DFT results

compound  space group  functional  bulk modulus [GPa]  measured
Ca6GeAsN2  P4_2/mnm, No. 136  r2SCAN  64  -
Ba5BiMo4O8F21  P1  r2SCAN  37  -
NaHf2N3  P-3m1, No. 164  r2SCAN  146  -
Sr2MgN2  P2_1/m, No. 11  r²SCAN+rVV10  58  -
TaCu6Ga4Al2  Immm, No. 71  r2SCAN  142  -
Ag2Hg2NiF18  P-3, No. 147  r²SCAN+rVV10  30  -
PdAg2  I4/mmm, No. 139  r²SCAN+rVV10  137  -
NaSnP  P3m1, No. 156  r²SCAN+rVV10  35  -
La11Al12O35  Amm2, No. 38  r2SCAN  192  -
Cu3TaPdTe4  P-43m  r²SCAN+rVV10  74  -
NaAgZnGeO4  I-4, No. 82  r2SCAN  90  -
CuAl3PN5  I-42m, No. 121  r²SCAN+rVV10  221  -
Nb31CrGe15B  Cm, No. 8  r2SCAN  190  -
HfTa2C3  P63/mcm  r2SCAN  307  -
Sn4Os3O14  Pmn2_1, No. 31  r2SCAN  238  -
LiSr8Cu3(AsO4)7(SO4)  Pm, No. 6  r²SCAN+U  61  -
NiAl2O4 (nickel aluminate)  P1, No. 1  r²SCAN+U  220  -
MnN (manganese mononitride)  I4/mmm, No. 139  r2SCAN  127  -
PaO(BO3)  P-1, No. 2  r²SCAN+rVV10  113  -
LiZr4Zn7  P2/m, No. 10  r2SCAN  103  -
Mg2ZnTeO6  Pna21  r²SCAN+rVV10  144  -
Be3TaN3  P6_3/mmc, No. 194  r2SCAN  264  -
Li5In2SbTe2Se2S4  P2, No. 3  r²SCAN+rVV10  32  -
thiospinel zinc thiochromite  -  r2SCAN  96  bulk modulus 96 GPa (300 K, synchrotron powder XRD in a diamond anvil cell with helium)
CsRh4Pd4Zn2As4  P4/mmm, No. 123  r²SCAN+rVV10  91  -
Ac4AsP3  Pm-3m  r²SCAN+rVV10  70  -
SrIr2BeB  I4mm, No. 107  r2SCAN  97  -
ZrMn2Fe4Sn6  Cmmm, No. 65  r2SCAN  105  -
Ta3Se  P4_2/nbc, No. 133  r²SCAN+rVV10  212  -
Mg19OsS20  Pmmm, No. 47  r²SCAN+rVV10  84  -
CoFeV6N8  P3m1, No. 156  r2SCAN  297  -
BaYAgSe3  Cmcm, No. 63  r2SCAN  48  -